Within r2SCAN, Nd2SiO4Se (#57) is found to have an ω_max of 986 1/cm, a highest LO phonon frequency at Γ of 978 1/cm, an average phonon wavenumber of 362 1/cm, a first-moment Debye temperature of 695 K, a largest gap in the phonon spectrum of 244 1/cm and an energy of zero-point lattice vibrations of 67.4 meV per atom.
LiMnFeO4 (#74) was studied in r2SCAN+U, where its ω_max equals 682 1/cm, its highest LO phonon frequency at Γ equals 670 1/cm, its average phonon wavenumber equals 404 1/cm, its first-moment Debye temperature equals 775 K, its largest gap in the phonon spectrum equals 0 1/cm and its energy of zero-point lattice vibrations equals 75.2 meV per atom.
Cu2MoSe4 (#111) was studied in r2SCAN+rVV10, where its ω_max equals 345 1/cm, its highest LO phonon frequency at Γ equals 345 1/cm, its average phonon wavenumber equals 168 1/cm, its first-moment Debye temperature equals 322 K, its largest gap in the phonon spectrum equals 63 1/cm and its energy of zero-point lattice vibrations equals 31.2 meV per atom.
Within r2SCAN+U, ZnMnF6 (#163) is found to have an ω_max of 714 1/cm, an average phonon wavenumber of 318 1/cm, a first-moment Debye temperature of 610 K, a largest gap in the phonon spectrum of 106 1/cm, an energy of zero-point lattice vibrations of 59.1 meV per atom and a specific heat c_v at 298 K of 0.685 kJ/(kg K).
YInSeS (#160) was studied in r2SCAN+rVV10, where its ω_max equals 291 1/cm, its highest LO phonon frequency at Γ equals 291 1/cm, its average phonon wavenumber equals 132 1/cm, its first-moment Debye temperature equals 254 K, its largest gap in the phonon spectrum equals 29 1/cm and its energy of zero-point lattice vibrations equals 24.6 meV per atom.
Within r2SCAN, Ag5PS4Cl2 (#38) is found to have an ω_max of 525 1/cm, a highest LO phonon frequency at Γ of 525 1/cm, an average phonon wavenumber of 168 1/cm, a first-moment Debye temperature of 322 K, a largest gap in the phonon spectrum of 95 1/cm and an energy of zero-point lattice vibrations of 31.2 meV per atom.
Within r2SCAN+rVV10, samarium tribromide (#63) is found to have an ω_max of 198 1/cm, a highest LO phonon frequency at Γ of 198 1/cm, an average phonon wavenumber of 114 1/cm, a first-moment Debye temperature of 219 K, a largest gap in the phonon spectrum of 0 1/cm and an energy of zero-point lattice vibrations of 21.2 meV per atom.
Within r2SCAN+U, CuCoAlO4 (#91) (remark: may be too low, without LO-TO splitting) is found to have an ω_max of 708 1/cm.
kagome iron monostannide (#191) was studied in r2SCAN, where its ω_max equals 264 1/cm, its average phonon wavenumber equals 159 1/cm, its first-moment Debye temperature equals 304 K, its largest gap in the phonon spectrum equals 0 1/cm, its energy of zero-point lattice vibrations equals 29.5 meV per atom and its specific heat c_v at 298 K equals 0.270 kJ/(kg K). Experiment gives it a Debye temperature of 311 K (calorimetric, low-temperature heat capacity).
Within r2SCAN, SrCu(SeO3)2 (#15) is found to have an ω_max of 860 1/cm, an average phonon wavenumber of 341 1/cm, a first-moment Debye temperature of 654 K, a largest gap in the phonon spectrum of 79 1/cm, an energy of zero-point lattice vibrations of 63.4 meV per atom and a specific heat c_v at 298 K of 0.476 kJ/(kg K).
Within r2SCAN, high-temperature Ba3Y(BO3)3 is found to have an ω_max of 1326 1/cm, a highest LO phonon frequency at Γ of 1316 1/cm, an average phonon wavenumber of 448 1/cm, a first-moment Debye temperature of 859 K, a largest gap in the phonon spectrum of 253 1/cm and an energy of zero-point lattice vibrations of 83.2 meV per atom.
SrBOF3 (#14) was studied in r2SCAN, where its ω_max equals 1268 1/cm, its average phonon wavenumber equals 429 1/cm, its first-moment Debye temperature equals 824 K, its largest gap in the phonon spectrum equals 47 1/cm, its energy of zero-point lattice vibrations equals 79.8 meV per atom and its specific heat c_v at 298 K equals 0.617 kJ/(kg K).
Within r2SCAN+U+rVV10, Cs3V2Cl9 (#194) is found to have an ω_max of 372 1/cm, a highest LO phonon frequency at Γ of 371 1/cm, an average phonon wavenumber of 153 1/cm, a first-moment Debye temperature of 293 K, a largest gap in the phonon spectrum of 49 1/cm and an energy of zero-point lattice vibrations of 28.4 meV per atom.
Ti3Ta2C4 (#12) was studied in r2SCAN, where its ω_max equals 721 1/cm, its average phonon wavenumber equals 406 1/cm, its first-moment Debye temperature equals 779 K, its largest gap in the phonon spectrum equals 129 1/cm, its energy of zero-point lattice vibrations equals 75.6 meV per atom and its specific heat c_v at 298 K equals 0.290 kJ/(kg K).
NiSeO4·H2O (#15) was studied in r2SCAN+U, where its ω_max equals 3313 1/cm, its highest LO phonon frequency at Γ equals 3311 1/cm, its average phonon wavenumber equals 696 1/cm, its first-moment Debye temperature equals 1336 K, its largest gap in the phonon spectrum equals 1577 1/cm and its energy of zero-point lattice vibrations equals 129.5 meV per atom.
pseudo-scheelite caesium perrhenate was studied in r2SCAN, where its ω_max equals 1002 1/cm, its highest LO phonon frequency at Γ equals 1002 1/cm, its average phonon wavenumber equals 336 1/cm, its first-moment Debye temperature equals 644 K, its largest gap in the phonon spectrum equals 560 1/cm and its energy of zero-point lattice vibrations equals 62.4 meV per atom.
BZT (barium zinc tantalum oxide) was studied in r2SCAN, where its ω_max equals 823 1/cm, its highest LO phonon frequency at Γ equals 813 1/cm, its average phonon wavenumber equals 296 1/cm, its first-moment Debye temperature equals 568 K, its largest gap in the phonon spectrum equals 62 1/cm and its energy of zero-point lattice vibrations equals 55.1 meV per atom. In experiments on it, the Debye temperature is 339 K (polycrystal, calorimetric, T^3 fit of the heat capacity).
Y3CrS6 (#58) was studied in r2SCAN, where its ω_max equals 400 1/cm, its highest LO phonon frequency at Γ equals 400 1/cm, its average phonon wavenumber equals 214 1/cm, its first-moment Debye temperature equals 411 K, its largest gap in the phonon spectrum equals 15 1/cm and its energy of zero-point lattice vibrations equals 39.8 meV per atom.
alpha-Bi2O2(SeO3) was studied in r2SCAN+rVV10, where its ω_max equals 820 1/cm, its highest LO phonon frequency at Γ equals 820 1/cm, its average phonon wavenumber equals 294 1/cm, its first-moment Debye temperature equals 564 K, its largest gap in the phonon spectrum equals 26 1/cm and its energy of zero-point lattice vibrations equals 54.6 meV per atom.
olivine-type CaYGaO4 was studied in r2SCAN, where its ω_max equals 740 1/cm, its highest LO phonon frequency at Γ equals 740 1/cm, its average phonon wavenumber equals 338 1/cm, its first-moment Debye temperature equals 647 K, its largest gap in the phonon spectrum equals 0 1/cm and its energy of zero-point lattice vibrations equals 62.8 meV per atom.
Within r2SCAN, PuOSe (#129) (remark: has imaginary modes; may be too low, without LO-TO splitting) is found to have an ω_max of 501 1/cm.
rubidium orthoarsenate (#62) was studied in r2SCAN, where its ω_max equals 834 1/cm, its highest LO phonon frequency at Γ equals 834 1/cm, its average phonon wavenumber equals 267 1/cm, its first-moment Debye temperature equals 513 K, its largest gap in the phonon spectrum equals 360 1/cm and its energy of zero-point lattice vibrations equals 49.7 meV per atom.
H3B3O6 (#62) was studied in r2SCAN+rVV10 (remark: has imaginary modes), where its ω_max equals 3501 1/cm and its highest LO phonon frequency at Γ equals 3501 1/cm.
Ba2MgTeO6 (Fm-3m) was studied in r2SCAN, where its ω_max equals 719 1/cm, its average phonon wavenumber equals 324 1/cm, its first-moment Debye temperature equals 621 K, its largest gap in the phonon spectrum equals 50 1/cm, its energy of zero-point lattice vibrations equals 60.2 meV per atom and its specific heat c_v at 298 K equals 0.380 kJ/(kg K).